First-principles data

Pt3Ta (P-6m2, hexagonal) by HSE06 hybrid DFT => atomic volume 15.8 Å3/atom; vs experiment: Pt3Ta (Pmmn): volume = 15.39 Å³/atom (diffraction)
CoSnZn (Amm2, orthorhombic) by r2SCAN meta-GGA => atomic volume 16.7 Å3/atom